Computed values

Within optPBE-vdW, LaAuGe (P-6m2) is found to have a volume per atom of 24.6 Å³ per atom. In experiments on LaAuGe (P63mc), the volume is 23.45 Å³/atom (diffraction). CoNi5 (P4/mmm) (-0.8% uniaxial strain along [110]) was studied in MACE-MPA-0 (machine-learned potential) (remark: without LO-TO splitting), where its highest Γ-point phonon frequency equals 265 1/cm. Within HSE06, AgNi3Al4 (Cmmm) is found to have a formation energy per atom of -0.54 eV atom⁻¹. manganese distannide (No. 140) was studied in rev-vdW-DF2, where its formation energy per atom equals -0.02 eV atom⁻¹. When it is measured, the formation enthalpy is -27.4 kJ/mol (tetragonal, 298 K). titanite-type CaGe2O5 (C2/c) (-3% uniaxial strain along [010], other dimensions held) was studied in LDA, where its calculated lowest direct band-gap energy E<sub>dir</sub> equals 3.397 eV. LiBeP (No. 129) (uniaxial [001] strain of -0.75%) was studied in LDA (VWN), where its electron effective mass m* equals 0.32 m_0. MgZr3N (Pmmm) (-3.6% uniaxial strain along [100], other dimensions held) was studied in LDA, where its calculated bandgap equals 0.00 eV. Within SOGGA, La<sub>3</sub>ZnCd (No. 63) is found to have a calculated bandgap of 0.00 eV. Within LDA, CdSnZn<sub>2</sub>Te<sub>4</sub> (No. 82) (uniaxial [001] strain of -0.75%) is found to have a ΔE vs. the undeformed cell of 0.095 meV atom⁻¹ and a longitudinal stress in uniaxial tension (+) or compression (−) of -0.121 GPa. Lu<sub>2</sub>Ga (No. 139) (keeping the Y<sub>2</sub>Ga lattice) was studied in optPBE-vdW, where its electronic DOS in a window of about ±0.2 eV centered on the Fermi energy equals 0.865 states/eV per atom and its average v<sub>F</sub> equals 3.266 10⁵ m/s. Al<sub>4</sub>BAs<sub>3</sub>Sb<sub>2</sub> (No. 160) (at p = 1 GPa) was studied in PBEsol (remark: without LO-TO splitting), where its highest Γ-point phonon frequency equals 607 1/cm. NbSe<sub>2</sub>Cl<sub>2</sub> (No. 12) was studied in LDA, where its calculated lowest direct band-gap energy E<sub>dir</sub> equals 0.618 eV. ZnPdAu<sub>6</sub> (No. 139) was studied in HSEsol (remark: doubtful), where its electronic DOS in a window of about ±0.2 eV centered on the Fermi energy equals 0.273 states/eV per atom. BaLaZn4 (P6/mmm) was studied in PBEsol, where its volume per atom equals 24.2 Å³ per atom. BaCa2P2 (P-3m1) (+1.5% uniaxial strain along [11-20]) was studied in LDA, where its volume per atom equals 29.2 Å³ per atom. Within r²SCAN, In<sub>4</sub>Al<sub>2</sub>PSb<sub>5</sub> (No. 156) (biaxial ε<sub>∥</sub> = +3%, (0001) plane) is found to have a lowest optical-branch frequency at the BZ center (negative for an imaginary mode) of 25.85 1/cm. Within optB88-vdW, KCdYF<sub>6</sub> (No. 149) is found to have a volume per atom of 18.1 Å³ per atom. Within PBEsol, Ti<sub>3</sub>Mo (No. 71) is found to have a lowest optical-branch frequency at the BZ center (negative for an imaginary mode) of 84.20 1/cm. Within r²SCAN, HfZrSbN (No. 187) is found to have a formation energy per atom of -1.17 eV atom⁻¹. MgScTi (P4/nmm) (on the lattice of MgScZr) was studied in LDA, where its calculated bandgap equals 0.00 eV. CuAu-ordered InGaP2 (P-4m2) (-1% uniaxial strain along [001]) was studied in r²SCAN, where its volume per atom equals 22.8 Å³ per atom. Within LDA, LaAgO (No. 129) is found to have a formation energy per atom of -2.15 eV atom⁻¹. ordered Li<sub>0.5</sub>Rb<sub>0.5</sub>NaS (No. 99) was studied in PBEsol (remark: without LO-TO splitting), where its highest Γ-point phonon frequency equals 353 1/cm. Ca<sub>2</sub>ZnNi<sub>2</sub> (No. 71) (biaxial ε<sub>∥</sub> = +1.6%, (100) plane) was studied in SevenNet-l3i5 (machine-learned potential) (remark: without LO-TO splitting), where its highest Γ-point phonon frequency equals 218 1/cm.